DFT results

Calculations on monoclinic intermetallic Sr4Mg4SnPb3 in Pm with PET-OMAD-S (machine-learned potential) (remark: without LO-TO splitting) yield a top zone-centre optical mode of 216 1/cm.
With r2SCAN+D3(BJ), we obtain for rhombohedral Cu2SnGeS6 in R3 a formation energy from the elements of -0.27 eV per atom.
Calculations on tetragonal intermetallic Fe4CoNi15 in P4/mmm (-3% uniaxial strain along [110]) with HISS yield a calculated electronic band gap of 0.00 eV.
Calculations on NpH3 in P-3m1 with MACE-MPA-0 (machine-learned potential) (remark: doubtful) yield a G_Hill of 48.46 GPa, an isotropic Young's modulus in the Voigt–Reuss–Hill (VRH) scheme of 119.9 GPa, a VRH Poisson's ratio of 0.238, a longitudinal sound velocity v_l (polycrystalline) of 3.739 km/s, a transverse acoustic velocity v_T in polycrystalline form of 2.193 km/s and a Θ_D (elastic) of 337.2 K.
With r2SCAN+SOC, we obtain for tetragonal intermetallic Rh4CoAl5 in P4/mmm a net magnetization of 0.05 μ_B/atom.
Calculations on trigonal lithium hexafluorohafnate (Li2HfF6) in P-31m (at 6 GPa) with rev-vdW-DF2 yield a V/N of 10.2 Å^3/atom. In experiments on Li2HfF6 (P-31m) at ambient pressure, the volume is 11.06 Å³/atom (293 K, diffraction).
With LAK, we obtain for LaScAl2O6 in P-3m1 (+1.5% uniaxial strain along [11-20]) a calculated electronic band gap of 4.23 eV.
With HSE06, we obtain for orthorhombic NaP3O4Br2 in Amm2 a calculated electronic band gap of 1.43 eV.